We ran HSE06 on tetragonal CsO2 in I4/mmm, #139 and found that its V/N is 24.5 Å³ per atom. When it is measured, the volume is 24.55 Å³/atom (diffraction).
When LiNb3O8 in P2_1/c, #14 is calculated with PBEsol, the V/N is 11.4 Å³ per atom. As measured, it has a volume of 11.40 Å³/atom (diffraction).
We ran HSEsol on TlAgTe2 in I-4m2, #119 and found that its V/N is 28.1 Å³ per atom. When it is measured, the volume is 29.23 Å³/atom (diffraction).
When Na2SO3 in P-3 is calculated with vdW-DF-cx, the V/N is 13.4 Å³ per atom. Experiment gives it a volume of 13.10 Å³/atom (diffraction).
When ZrCl3 in P6_3/mcm, #193 is calculated with vdW-DF-cx, the V/N is 27.1 Å³ per atom. When ZrCl3 (C2/m) is measured, the volume is 40.84 Å³/atom (diffraction).
When L21 Fe2MnSi is calculated with PBE, the V/N is 10.9 Å³ per atom. In experiments on it, the volume is 10.92 Å³/atom (diffraction).
When GdScO3 in Pnma, #62 is calculated with BEEF-vdW, the V/N is 12.9 Å³ per atom. As measured, it has a volume of 12.47 Å³/atom (diffraction).
When α-MgH2 in P42/mnm is calculated with r²SCAN+rVV10, the V/N is 10.0 Å³ per atom. Measurements on it find a volume of 10.27 Å³/atom (diffraction).
When orthorhombic GeS in Pnma, #62 is calculated with revPBE+D3 (remark: D3 may have made this false), the V/N is 21.5 Å³ per atom. In experiments on it, the volume is 20.54 Å³/atom (diffraction).
When RbTiO(PO4) in Pna2_1, #33 is calculated with LDA, the V/N is 13.4 Å³ per atom. In experiments on it, the volume is 14.00 Å³/atom (diffraction).
When CaFe4Sb12 in Im-3, #204 is calculated with HSE06, the V/N is 23.4 Å³ per atom.
We ran PBE on VCo3 in P63/mmc and found that its V/N is 10.8 Å³ per atom. When VCo3 (P6/mmm) is measured, the volume is 11.21 Å³/atom (diffraction).
When LuNi in Pnma, #62 is calculated with MS2, the V/N is 18.1 Å³ per atom.
We ran SCAN on layered perovskite Sr2RuO4 in I4/mmm and found that its V/N is 13.6 Å³ per atom. As measured, Sr2RuO4 (I4/mmm) has a volume of 13.75 Å³/atom (diffraction).
We ran AM05 on hexagonal MnPtGa in P63/mmc and found that its V/N is 14.3 Å³ per atom. In the lab, it shows a volume of 15.08 Å³/atom (diffraction).
We ran r2SCAN on rock-salt YbAs and found that its V/N is 24.1 Å³ per atom. In the lab, YbAs (Fm-3m) shows a volume of 23.12 Å³/atom (diffraction).
When Li2ZnGe in F-43m, #216 is calculated with r²SCAN+rVV10, the V/N is 14.0 Å³ per atom. In experiments on it, the volume is 14.28 Å³/atom (diffraction).
When rhombohedral Zn2GeO4 is calculated with vdW-DF3-opt2, the V/N is 13.5 Å³ per atom. As measured, it has a volume of 13.41 Å³/atom (diffraction).
When half-Heusler TiCoSb is calculated with optB88-vdW, the V/N is 17.0 Å³ per atom.
When chalcopyrite AgGaSe2 in I-42d, #122 is calculated with r²SCAN+D4, the V/N is 24.5 Å³ per atom. In the lab, it shows a volume of 24.42 Å³/atom (diffraction).
We ran r²SCAN+rVV10 on Cs2MgGe3Se8 in P212121 and found that its V/N is 30.8 Å³ per atom. Measurements on it find a volume of 30.95 Å³/atom (293 K, diffraction).
We ran r²SCAN+D4 on antifluorite Na2Se and found that its V/N is 25.8 Å³ per atom. As measured, it has a volume of 26.31 Å³/atom (diffraction).
We ran PBEsol on hexagonal close-packed Ru and found that its V/N is 13.3 Å³ per atom. Experiment gives it a volume of 13.57 Å³/atom (diffraction).
We ran revPBE+D3 on half-Heusler HfCoSb and found that its V/N is 17.9 Å³ per atom.